Simulation summary

Crystal & Symmetry & Case & expt. & Method & Remark & Volume [Å³/atom] \\
\hline
lead tin sulfide PbSnS$_2$ & Amm2, orthorhombic & - & - & SCAN+rVV10 & - & 25 \\
beryllium cadmium mercury selenide Be$_2$CdHgSe$_4$ & I-4, tetragonal & - & - & WC & - & 22 \\
chalcopyrite copper aluminum disulfide & - & pressure: 4 GPa & CuAlS2 (I-42d) at ambient pressure: volume 18.57 Å³/atom (diffraction) & DFT (PBEsol) & - & 17 \\
Ca2PbBr6 & C2/m & - & - & DFT (LDA) & - & 31 \\
lanthanum gallium germanide La$_2$GaGe & Fm-3m, cubic & - & - & MS2 & - & 26 \\
orthorhombic tin monosulfide & Pnma, orthorhombic & pressure: 2 GPa & SnS (Pnma) at ambient pressure: volume 24.54 Å³/atom (diffraction) & PET-OMAD-S (machine-learned potential) & - & 22 \\
Sr-Ni-Ga compound SrNi$_2$Ga$_3$ & P6/mmm, hexagonal & - & - & LAK & - & 18 \\
Zr$_4$AsP & Imma, orthorhombic & - & - & MACE-MPA-0 (machine-learned potential) & - & 19 \\
tin silicide Sn$_3$Si$_7$ & I-4m2, tetragonal & - & - & hybrid DFT (HSE06) & - & 24 \\
BeMg$_3$Se$_2$Te$_2$ & Pmm2, orthorhombic & - & - & SevenNet-l3i5 (machine-learned potential) & - & 28 \\
Ti-Pt-Cu compound TiPtCu$_4$ & F-43m, cubic & - & - & hybrid DFT (HSE06) & - & 13 \\
barium lead fluoride Ba$_2$PbF$_6$ & Immm, orthorhombic & +1.6% (010) biaxial strain & - & MS-B86bl & - & 20 \\
potassium barium magnesium phosphide K$_2$BaMgP$_2$ & P-4m2, tetragonal & - & - & DFT (PBEsol) & - & 32 \\
cesium rubidium tin oxide CsRbSn$_2$O$_3$ & R-3m, rhombohedral & pressure: 3 GPa & - & DFT (PBEsol) & - & 22 \\
rubidium cadmium zirconium oxide Rb$_2$CdZrO$_4$ & I-4, tetragonal & - & - & DFT (PBEsol) & - & 20 \\
Au-Pt compound AuPt & P-6m2, hexagonal & - & - & PET-OMAD-S (machine-learned potential) & - & 20 \\
TaWGe$_2$Si$_2$ & C2/m, monoclinic & - & - & r2SCAN+D3(BJ)+SOC & - & 15 \\
Ag-Zr-Al compound AgZr$_6$Al & P4/mmm, tetragonal & - & - & BEEF-vdW & - & 21 \\
titanium sulfide Ti$_3$S & R-3c, rhombohedral & - & - & PET-OMat-S (machine-learned potential) & - & 17 \\
Mg-Au-Al compound MgAu$_2$Al & P4/mmm, tetragonal & - & - & DFT (LDA) & - & 16 \\
BaVNiAs2 & I-4m2 & - & - & SevenNet-0 (machine-learned potential) & - & 21 \\
AgSbS & C2/m, monoclinic & pressure: 6 GPa & - & DFT (r2SCAN) & - & 21 \\
InGaBSb$_3$ & Cc, monoclinic & - & - & DFT (PBEsol) & - & 26 \\
lanthanum aluminum silicide LaAl$_2$Si$_2$ & P-3m1, trigonal & +3% (0001) biaxial strain & - & r2SCAN-L & - & 22 \\
LaPd2Au & R-3m & - & - & PET-OMAD-S (machine-learned potential) & - & 21 \\
GaAl$_3$N$_3$As & Cm, monoclinic & pressure: 2 GPa & - & DFT (r2SCAN) & - & 13 \\
Sb$_2$Se$_2$Te & R3m, rhombohedral & +0.5% [0001] uniaxial strain & unstrained Sb2Se2Te (R3m): volume 28.79 Å³/atom (diffraction) & rev-vdW-DF2 & - & 29 \\
Mg-Ga-Sn compound Mg$_2$GaSn & I4/mmm, tetragonal & - & - & DFT (LDA) & - & 20 \\
gadolinium scandium oxide Gd$_3$ScO & Pm-3m, cubic & pressure: 6 GPa & - & DFT (r2SCAN) & not the ground state & 22 \\
CsTaOBrF$_3$ & P1, triclinic & - & - & r2SCAN+D3(BJ) & - & 23 \\
indium aluminum antimonide In$_3$AlSb$_4$ & Pm, monoclinic & - & - & DFT (r2SCAN) & - & 34 \\
Ta-Nb-Ni compound TaNbNi & Cmmm, orthorhombic & - & - & rVV10 & - & 16 \\